{"formula": "Cd2SSe3Te2Zn4", "sg": "Cm", "xc": "hybrid DFT (HSE06)", "volume [Å³ per atom]": 26}
{"formula": "Cd2Mg2S2SeTe", "sg": "P4/mmm", "xc": "PET-MAD-S 1.6 (machine-learned potential)", "volume [Å³ per atom]": 22}
{"formula": "Cd2Th", "sg": "P6/mmm", "xc": "r²SCAN+D3(BJ)-ATM", "volume [Å³ per atom]": 25}
{"formula": "Au2Pd2Ti3Zr5", "sg": "Imm2", "xc": "DFT (r2SCAN)", "volume [Å³ per atom]": 19}
{"formula": "Au4In", "sg": "I4/m", "xc": "PET-OMat-S (machine-learned potential)", "volume [Å³ per atom]": 19}
{"formula": "Ag", "sg": "Im-3m", "xc": "WC", "volume [Å³ per atom]": 17, "experimental value": "Ag (Fm-3m): volume = 17.05 Å³/atom (293 K, diffraction)"}
{"formula": "CsF6Rb2Sc", "sg": "Fm-3m", "xc": "MS0", "volume [Å³ per atom]": 22}
{"formula": "As4NiPd3Y4", "sg": "Pm", "xc": "SevenNet-l3i5 (machine-learned potential)", "volume [Å³ per atom]": 19}
{"formula": "Al3Pt2", "sg": "P-3m1", "xc": "HSE12", "volume [Å³ per atom]": 16}
{"formula": "Cd4HgS2SeTe2", "sg": "Cm", "xc": "DFT (PBEsol)", "volume [Å³ per atom]": 29}
{"formula": "AgTiVZr3", "sg": "I4/mmm", "xc": "SevenNet-0 (machine-learned potential)", "volume [Å³ per atom]": 20}
{"formula": "Mg5Pb3S4Se2Te2", "sg": "I4mm", "xc": "DFT (r2SCAN)", "volume [Å³ per atom]": 24}